Q: What does r²SCAN+rVV10 give for Ge3O4F4 (space group P21/c)?
A: The mean atomic volume is 10.2 A^3/atom.

Task: estimate the hybrid DFT (HSE06) result for ArBeB2O3F2 (space group R32).
Answer: mean atomic volume 17.1 A^3/atom

Task: estimate the r²SCAN+rVV10 result for Ba2FeP2 (space group Ibam).
Answer: mean atomic volume 27.5 A^3/atom

Q: What does DFT (r2SCAN) give for Na6Bi2Cl (space group P63/mcm) (no spin)?
A: The mean atomic volume is 28.6 A^3/atom.

Q: What does DFT (r2SCAN) give for ScTc2Si (space group Fm-3m)?
A: The mean atomic volume is 14.6 A^3/atom.

Task: estimate the DFT (PBEsol) result for Ta2Ru (space group P42/mnm).
Answer: mean atomic volume 16.2 A^3/atom

Task: estimate the DFT (r2SCAN) result for Mn2Pt5Zn (space group P4/mmm).
Answer: mean atomic volume 14.7 A^3/atom

Q: What does r²SCAN+rVV10 give for BaSrFe2O5 (space group C2)?
A: The mean atomic volume is 15.1 A^3/atom.

Task: estimate the r²SCAN+U result for NaFe5O8 (space group P4332).
Answer: mean atomic volume 10.8 A^3/atom

Q: What does DFT (PBEsol) give for TiCo (space group Pm-3m)?
A: The mean atomic volume is 12.7 A^3/atom.

Q: What does r²SCAN+rVV10 give for BaNbO2(OH)3 (space group P1)?
A: The mean atomic volume is 10.8 A^3/atom.

Q: What does r²SCAN+U give for Ba3Co2FeO8 (space group P1)?
A: The mean atomic volume is 14.3 A^3/atom.

Q: What does r²SCAN+U give for Co4Cr16O39 (space group Pmm2)?
A: The mean atomic volume is 9.5 A^3/atom.

Task: estimate the DFT (r2SCAN) result for NaNi3AlO5 (space group P21/m).
Answer: mean atomic volume 9.3 A^3/atom

Q: What does r²SCAN+rVV10 give for InAlSe2 (space group I4/mcm)?
A: The mean atomic volume is 25.1 A^3/atom.

Q: What does DFT (r2SCAN) give for MgNbO3 (space group P-1)?
A: The mean atomic volume is 11.1 A^3/atom.

In the lab, BiFeO3 (R3c) shows a volume of 12.36 Å³/atom (296 K, diffraction).
Task: estimate the DFT (r2SCAN) result for BiFeO3 (space group Pna21).
Answer: mean atomic volume 13.5 A^3/atom

Q: What does r²SCAN+D4 give for Li2NbO3 (space group C2/m)?
A: The mean atomic volume is 9.5 A^3/atom.

Q: What does DFT (r2SCAN) give for Bi2Ti2O7 (space group Fd-3m)?
A: The mean atomic volume is 12.5 A^3/atom.

Task: estimate the DFT (r2SCAN) result for K6(CO3)2(O2) (space group P1).
Answer: mean atomic volume 16.7 A^3/atom

Q: What does r²SCAN+D4 give for NbSiSe4Br4 (space group P-1)?
A: The mean atomic volume is 31.0 A^3/atom.

Task: estimate the DFT (PBE) result for NiS3 (space group P21/m).
Answer: mean atomic volume 24.9 A^3/atom

Task: estimate the DFT (PBE) result for KLa2TaO6 (space group P21/c).
Answer: mean atomic volume 16.4 A^3/atom

Task: estimate the r²SCAN+rVV10 result for Fe2O2BrF (space group P21/m).
Answer: mean atomic volume 15.2 A^3/atom

Q: What does r²SCAN+U give for Sr9FeO10 (space group Pmmm)?
A: The mean atomic volume is 16.6 A^3/atom.

Task: estimate the DFT (PBE) result for MgHfO3 (space group R-3).
Answer: mean atomic volume 11.8 A^3/atom

When CoV2O6 (C2) is measured, the volume is 11.12 Å³/atom (diffraction).
Q: What does DFT (r2SCAN) give for α-CoV2O6 (space group C2/m)?
A: The mean atomic volume is 11.2 A^3/atom.

Task: estimate the DFT (r2SCAN) result for MgTi2O4 (space group Cmcm).
Answer: mean atomic volume 9.8 A^3/atom

Q: What does r²SCAN+U give for CoF4 (space group P3)?
A: The mean atomic volume is 16.1 A^3/atom.

Experimentally, CsScCl3 (P63/mmc) has a volume of 28.28 Å³/atom (diffraction).
Task: estimate the r²SCAN+U result for CsScCl3 (space group P63/mmc).
Answer: mean atomic volume 29.0 A^3/atom

Q: What does DFT (PBEsol) give for Li8Bi2O7 (space group Cm)?
A: The mean atomic volume is 11.9 A^3/atom.

Experimentally, Tl3TaS4 (I-43m) has a volume of 28.20 Å³/atom (diffraction).
Task: estimate the DFT (r2SCAN) result for Tl3TaS4 (space group I-43m).
Answer: mean atomic volume 29.1 A^3/atom